Benchmark for GaCl3 (C2/m)

Formation energy: calculated: r2SCAN0 -1.358 eV/atom; DFT (r2SCAN) -1.308 eV/atom; HSE06+D3 -1.297 eV/atom; vdW-DF3-opt2 -1.238 eV/atom; rVV10 -1.232 eV/atom; hybrid DFT (HSE06) -1.242 eV/atom; PBE0 -1.247 eV/atom; BEEF-vdW, with its ensemble's spread -1.247 eV/atom; revTPSS -1.134 eV/atom; DFT (PBEsol) -1.151 eV/atom; DFT-LDA -1.257 eV/atom; SCAN -1.29 eV/atom; DFT (PBE) -1.155 eV/atom; r2SCAN-L -1.252 eV/atom | experiment: -525 kJ/mol, or -1.36 eV/atom (formation enthalpy, 298 K, thermochemical tables)
Volume: calculated: r2SCAN-L 29.74 Å³/atom; r2SCANh 31.07 Å³/atom; vdW-DF-cx 30.33 Å³/atom; PET-OMat (a learned potential that was trained on PBE), at its own relaxed structure and not DFT's 36.06 Å³/atom; SCAN 30.03 Å³/atom; DFT-LDA 26.29 Å³/atom; hybrid DFT (HSE06) 36.41 Å³/atom; MACE-MPA-0 (a learned potential that was trained on PBE), at its own relaxed structure and not DFT's 35.48 Å³/atom; optB86b-vdW 28.73 Å³/atom; rev-vdW-DF2 29.07 Å³/atom; DFT (PBEsol) 31.69 Å³/atom; r2SCAN+D3 28.95 Å³/atom; PBE0 36.48 Å³/atom; r2SCAN0 31.06 Å³/atom | experiment: 29.31 Å³/atom (diffraction)